- TlLuS2 in R-3m, no. 166, +1% uniaxial strain along [0001]: MACE-MPA-0 (machine-learned potential) V/N 25.6 Å^3/atom
- gamma-Ge3N4 in Fd-3m, no. 227: PET-MAD-S 1.6 (machine-learned potential) V/N 9.9 Å^3/atom
- BCT-ZnO, -0.5% biaxial strain in the (001) plane: GGA-PBE V/N 12.9 Å^3/atom [experiment: unstrained ZnO (P63mc): volume 11.80 Å³/atom (diffraction)]
- ZrTi2CrC4 in C2/m, no. 12, -0.5% biaxial strain in the (001) plane: PET-OMat-S (machine-learned potential) V/N 10.4 Å^3/atom
- zavaritskite (BiOF): DFT-LDA V/N 14.1 Å^3/atom [experiment: volume 14.57 Å³/atom (diffraction)]
- Cd3Zn3S5Se in P3m1, no. 156: MACE-MPA-0 (machine-learned potential) V/N 23.8 Å^3/atom
- α-Ti in P63/mmc, -0.8% biaxial strain in the (0001) plane: SevenNet-0 (machine-learned potential) V/N 17.4 Å^3/atom [experiment: unstrained Ti (P63/mmc): volume 17.66 Å³/atom (diffraction)]
- ZrV3N4 in Cmmm, no. 65: PET-OMat-S (machine-learned potential) (remark: not the ground state) V/N 9.7 Å^3/atom
- KNbCl6 in P21: PBE+D3(BJ) V/N 29.0 Å^3/atom
- antiperovskite Cr3GaN, -1% biaxial strain in the (001) plane: PET-OMat-S (machine-learned potential) V/N 11.1 Å^3/atom
- MgZnTe2 in P3m1, no. 156: PET-OMAD-S (machine-learned potential) V/N 30.6 Å^3/atom
- Ba4Cr3O10 in I4/mmm: PBE+U V/N 13.8 Å^3/atom
- Mg3Na2P2S in P4/mmm, no. 123: r²SCAN V/N 18.9 Å^3/atom
- TaAlW5Mo in R3m, no. 160: GGA-PBEsol V/N 15.7 Å^3/atom
- Ge13Si3 in Cm, no. 8, -1% uniaxial strain along [010]: GFN1-xTB (tight binding) V/N 23.8 Å^3/atom
- SrAg2Hg in Cmcm, no. 63: GGA-PBE V/N 25.4 Å^3/atom